Q: What does PBEsol give for a neutral vacancy on the Ti sublattice (8-fold site) in tetragonal Co5Ti3B2 [P4/mbm, #127] (40-atom cell, from the pure elements) (remark: doubtful)?
A: The formation energy is 3.21 eV.

Task: estimate the r2SCAN result for a neutral Ga-on-Mg antisite in tetragonal GaTiMg2 [P4/mmm, #123] (32-atom cell).
Answer: mean outward displacement of first-shell atoms from the defect site -0.038 Å and maximum host-atom displacement 0.121 Å

Task: estimate the r2SCAN+rVV10 result for Fe substituting for Ru in MgLa4Ru [F-43m] (1 in 4) (remark: doubtful: it includes the strain energy of another functional's geometry).
Answer: energy of substitution 1.85 eV

As measured, bulk In0.75Ga0.25As (alloy, F-43m) has a band gap of 0.57 eV (12 K, band-to-band photoluminescence peak).
Q: What does r2SCAN give for the trigonal GaIn3As4 (11-20) surface [P3m1, #156] (8.4 Å film)?
A: The theoretical lowest direct band-gap energy E_dir is 1.466 eV.

Task: estimate the r2SCAN+rVV10 result for Mo-site vanadium in α-molybdic oxide (12.5% V) (remark: doubtful).
Answer: net magnetic moment of the simulation cell (spin only) 1 μB and largest local magnetic moment (spin contribution) 0.718 μB

Q: What does r2SCAN+SOC give for Sn-site In (next to 3 Ge and 1 Sn) in monoclinic Sn3Ge3Si2 [Pm, #6] (1 in 12)?
A: The D(E) averaged from about 0.4 eV below to about 0.4 eV above E_F is 0.129 states/eV per atom.

Q: What does PBEsol give for the rhombohedral LaCa2N2 (11-20) surface [R-3m, #166] (3.7 Å film)?
A: The surface energy γ is 0.59 J m-2.

Task: estimate the LDA result for trigonal Ga2Au2ScY [P-3m1, #164].
Answer: theoretical energy gap 0.00 eV